Calculated properties

vdW-DF2 predicts that rhombohedral BiAlO3 [R3c] (+1.2% uniaxial strain along [0001]) has a conduction-band effective mass of 0.42 m₀. PET-OMat-S (machine-learned potential) predicts that GaBP2 [P3m1] (+1.6% biaxial strain in the (0001) plane, other dimensions held) has an energy difference ΔE with respect to the unstrained lattice of 5.794 meV per atom and a mean in-plane normal stress in the tension-positive convention of 3.505 GPa. MACE-MPA-0 (machine-learned potential) predicts that In2GaSb3 [P3m1] has a c<sub>44</sub> of 16.72 GPa, a Poisson's ratio (Hill) of 0.305, an empirical-model Hv of 2.929 GPa, an aggregate compressional wave velocity V<sub>P</sub> of 3.575 km s⁻¹, an isotropic aggregate V<sub>S</sub> of 1.894 km s⁻¹ and a θ<sub>D</sub>^el of 194.5 K. DFT (r2SCAN) predicts that monoclinic W<sub>3</sub>GeSi<sub>5</sub> [Cm] (uniaxial [010] strain of -1.5%) has a longest W bond length in the first coordination shell of 2.694 Å and an average lateral strain of 0.212 %. DFT (PBE) predicts that orthorhombic Pb<sub>2</sub>OFCl [Cmme] ((001) biaxial strain, ε = +0.8%) has a lattice parameter a of 5.881 Å, a cell length b of 12.94 Å, a unit-cell parameter c of 5.860 Å, a mass per unit volume of 7.220 g/cm^3, a mean NN distance of 2.549 Å and a smallest first-neighbour distance of oxygen of 2.345 Å. In experiments on Pb2OFCl (Cmme), a = 5.727, b = 12.541, c = 5.752 Å (diffraction, on the paper's own axes). DFT (PBE) gives hexagonal ZnCo [P6/mmm] (in the ferromagnetic phase) a lattice parameter a of 4.889 Å, a unit-cell parameter c of 4.226 Å, a mass per unit volume of 7.079 g/cm^3 and a mean NN distance of 2.477 Å. vdW-DF-cx predicts that monoclinic AlGaN<sub>2</sub> [Cm] (remark: doubtful: it includes the strain energy of another functional's geometry) has a formation energy of -1.08 eV/atom. DFT (PBE) gives rhombohedral AlInO<sub>3</sub> [R-3c] a formation energy of -2.16 eV/atom. DFT (PBE) predicts that rock-salt NaCl (at 4 GPa) has a computed smallest valence-to-conduction band gap at the same k-point of 5.547 eV. In experiments on NaCl (NaCl type, Fm-3m) at ambient pressure, the band gap is 8.5 eV. DFT (r2SCAN) gives cubic GaCr<sub>3</sub> [Pm-3n] a computed E<sub>g</sub> of 0.00 eV. DFT (PBE) predicts that monoclinic Al<sub>4</sub>N<sub>3</sub>F<sub>3</sub> [C2] ((001) biaxial strain, ε = -2%) has a conduction-band effective mass of 0.36 m₀. DFT (PBEsol) predicts that Sc2O3 [P-3m1] has a min. optical phonon freq. at Γ (imag. as negative) of 187.1 cm-1. DFT-LDA predicts that orthorhombic Ga<sub>3</sub>AsSb<sub>2</sub> [Imm2] (+1.8% [010]/[001] shear strain) has a computed E<sub>g</sub> of 0.00 eV. BLYP gives cubic Ru<sub>2</sub>SrPbO<sub>6</sub> [Fm-3m] an electronic DOS in a window of about ±0.2 eV centered on the Fermi energy of 0.469 states/eV per atom, an electron spin polarization in an energy window around E<sub>F</sub> of 8.93 % and a largest local magnetic moment (spin contribution) of 1.117 μ_B. DFT (PBEsol) predicts that trigonal ZnMgSe<sub>2</sub> [P3m1] ((0001) biaxial strain, ε = -1.6%) has a total (electronic + ionic) dielectric constant of 8.6. DFT-LDA predicts that trigonal Al<sub>3</sub>GaSc<sub>2</sub>N<sub>6</sub> [P3m1] has a conduction-band effective mass of 0.47 m₀.